DFT results

CsAsCl₆ (F4̄3m) by GGA-PBEsol => calculated band gap 0.95 eV
CGa₄Cl₆O (R3m), external pressure of 1 GPa by DD-RSH-CAM => calculated band gap 4.64 eV
CdPb₄Se₅ (I4/mmm), +2% biaxial strain parallel to (110) by r²SCAN => calculated band gap 0.69 eV
MgHfCo₂ (Fm3̄m) by HSEsol => calculated band gap 0.00 eV
LiScNiSi (F4̄3m) by GGA-PBEsol => calculated band gap 0.75 eV
Ru3Ir4Co (Amm2), +1.5% uniaxial strain along [100] by r²SCAN => calculated band gap 0.00 eV
MnS2 (Fmm2) by TPSS => calculated band gap 0.00 eV; vs experiment: MnS2 (Pa-3): band gap 2.0 eV (approximate value quoted from Zhou et al.)
C₃H₉ClSn (P2₁/m) by r²SCAN+D3(BJ) => calculated band gap 5.19 eV